Computed values

Calculations on GeSi$_3$C$_6$ (R3m) with rev-vdW-DF2 yield an average volume per atom of 10 Å³ per atom.
Calculations on rock-salt ZrC (Fm-3m) with LDA yield an average volume per atom of 12 Å³ per atom. Experiment gives it a volume of 12.98 Å³/atom (298 K, diffraction).
Calculations on Sn$_3$Ge$_3$N$_8$ (R3) with PBEsol yield a unit-cell edge length a of 10.06 Å, a length of lattice vector c of 6.249 Å, a density of 6.239 g/cc and an average nearest-neighbor distance of 1.895 Å.
Calculations on In$_2$SeS (P3m1) (at 1.5 GPa) with GLLB-SC yield a computed smallest valence-to-conduction band gap at the same k-point of 1.205 eV.
With PBEsol, we obtain for PdS2 (Pa-3) (on the lattice of PdSe2) a DOS within ~0.4 eV of E$_F$ of 0.606 states/eV per atom.
Calculations on strontium tin titanium oxide (Sr$_2$SnTiO$_6$) (P4/mmm) (on the lattice of Sr2SnZrO6) with optB88-vdW yield a computed band-gap energy of 1.4 eV.
Calculations on 1T-RhTe2 (P-3m1) (+2.4% biaxial strain in the (0001) plane) with PBEsol yield a DOS within ~0.2 eV of E$_F$ of 0.548 states/eV per atom, an average band velocity magnitude at E$_F$ of 6.358 10⁵ m/s, a strain energy of 10.95 meV per atom and a mean biaxial stress (tension positive) of 2.903 GPa.
Calculations on strontium zirconium tin oxide (Sr$_2$ZrSnO$_6$) (I4/m) (+1.5% biaxial strain in the (001) plane) with PBEsol yield a computed band-gap energy of 3.9 eV.
With HSE06@PBE, we obtain for Ga$_2$PAs (Cm) (-3% biaxial strain in the (100) plane) a computed band-gap energy of 1.4 eV. As measured, unstrained Ga2PAs (alloy, F-43m) has a band gap of 2.0 eV (300 K).
Calculations on InB$_3$N$_2$As$_2$ (P3m1) with SCAN yield a computed band-gap energy of 0.0 eV.
With PET-OMAD-S (machine-learned potential), we obtain for a sheet of tantalum molybdenum sulfide (TaMoS$_4$) (+0.8% biaxial strain in its plane) a strain energy of 1.686 meV per atom and an avg. in-plane σ$_{2D}$ (tension > 0) of 1.108 N/m.
Calculations on lead magnesium oxide (PbMgO$_2$) (P4/nmm) with PBE yield a bulk elastic modulus of 38 GPa.
With PET-OMAD-S (machine-learned potential), we obtain for barium palladium zinc arsenide (BaPdZnAs$_2$) (C2/m) (+2.4% biaxial strain in the (001) plane) a strain energy of 7.988 meV per atom and a mean biaxial stress (tension positive) of 2.388 GPa.
With PET-OMat-S+D3(BJ) (machine-learned potential), we obtain for Al$_2$SeS (R3m) (remark: without LO-TO splitting) an ω$_{max}$(Γ) of 476 1/cm.
Calculations on Co2CuAg (P3m1) with LAK yield a DOS within ~0.2 eV of E$_F$ of 0.553 states/eV per atom and a highest spin magnetic moment among all atomic sites of 2.011 μ_B.
Calculations on Zn$_5$SSe$_2$Te$_2$ (R3m) (-1.2% uniaxial strain along [11-20]) with PBE yield a strain energy of 0.851 meV per atom and a uniaxial stress (tension positive) of -0.834 GPa.